Formula	Space group	Case	Theory	Result	measured
(010)-oriented orthorhombic Ti5Ir surface	No. 65	-	r²SCAN	surface energy per unit area 2.1 J/m2	-
CsCl-type ScAl	-	-	r²SCAN	bulk elastic modulus 82 GPa	-
monoclinic UC5O6N2H2	No. 15	-	r²SCAN+rVV10	density ρ 3.69 g/cm³; energy relative to competing phases 121 meV/atom; cohesive energy 5.94 eV per atom	-
Cu2MgSnTe4	I-4	(101) surface	r²SCAN	surface energy per unit area 0.4 J/m2	-
wurtzite MgTe	No. 186	-	HSE06	calculated direct band gap 3.30 eV; calculated band gap including spin-orbit coupling 3.02 eV; density ρ 3.73 g/cm³; energy relative to competing phases -506 meV/atom	band gap 3.49 eV (β, wurtzite, direct), density 3.85 g/cm³ (wurtzite)
tetragonal AgHg2GaSe4	No. 82	-	HSE06	calculated band gap 0.5 eV	-
(111)-oriented tetragonal Pd5PbP surface	No. 123	-	r²SCAN	E_vac − E_F 4.6 eV	-
CdI2-type NiO2	-	Co substituting for Ni	the study of a defect (r²SCAN+rVV10, along one configuration coordinate)	full width at half height of the defect luminescence band at 300 K 0.14 eV	-
trigonal LaTiSbO6	No. 149	-	HSEsol	calculated direct band gap 4.89 eV; calculated band gap including spin-orbit coupling 4.75 eV; density ρ 5.63 g/cm³; energy relative to competing phases 12 meV/atom	-
hexagonal Sc4SbTe3	No. 194	-	r²SCAN	shear modulus 41 GPa; elastic modulus 102 GPa	-
(101)-oriented orthorhombic Ba3MgTl surface	No. 26	-	r²SCAN+rVV10	surface energy per unit area 0.5 J/m2	-
monoclinic MgHf2N3	No. 12	-	r²SCAN	density ρ 10.42 g/cm³; energy relative to competing phases 29 meV/atom; cohesive energy 6.55 eV per atom; N(E_F) 0.21 per eV per atom	-
rhombohedral Ba3Mo2O9	No. 167	gap: HSE06, wavelength: 589, thickness: 500	r²SCAN with independent particles and HSE06's gap	polarization-dependent absorption edge shift 0.07 eV; optical absorption coefficient α at 589 nm 0.00 per μm; photovoltaic efficiency limit for an absorber thickness of 500 nm 0.0 %; IPA optical dielectric constant 4.39; Abbe coefficient 27.6	-
PdF3	P321	-	r²SCAN	shear modulus 16 GPa; elastic modulus 40 GPa	-
tetragonal BaNbO2N	No. 123	-	r²SCAN+rVV10	volume 14 Å³ per atom	-
La15Cu16ScO48	R3	-	r²SCAN+U	maximum on-site magnetic moment 0.80 μB; net magnetization 0.00 T	-
tetragonal Rb2CaH4	No. 139	-	an estimate of Ce³⁺'s light (PBEsol ΔSCF and a learned potential's force constants)	Ce(III) luminescence Stokes shift (est.) 0.32 eV; estimated FWHM of each of the two Ce³⁺ emission bands at 300 K 341 meV	-
monoclinic FeSb2Se4	No. 12	-	r²SCAN+rVV10	sliding energy barrier 4.04 meV/Å^2; barrier height for layer gliding (at the higher-barrier gap where there are two) 4.04 meV/Å^2	-
TlAsS2	P21/c	neutral As vacancy, As-rich	r²SCAN+rVV10	energy of formation 1.8 eV	-
Sc4Sb3S	R-3m	-	r²SCAN+rVV10	volume 23 Å³ per atom	-
tetragonal CdIn2SiAs4	No. 121	Co substituting for Si	r²SCAN+rVV10, against HSE06's band edges	donor ionisation energy (E_C − E_D) 0.71 eV; acceptor energy level E_A measured from the top of the valence band 0.51 eV; deepest defect level measured from the nearest band edge 0.47 eV	-
monoclinic Cu2CdSiSeS3	No. 8	-	r²SCAN+rVV10	formation energy from the elements -0.6 eV per atom	-
monoclinic Mg2CdZn2Te5	No. 5	-	r²SCAN+rVV10	calculated direct band gap 2.15 eV	-
cubic Ag3Sn2Ge3P6	No. 217	Fe at an interstitial site	the study of a defect (r²SCAN, against HSE06's band edges)	ΔE_f of the defect at midgap under optimal growth conditions for its formation 2.79 eV; formation energy of the interstitial with the Fermi level at midgap, referenced to the pure element 1.69 eV	-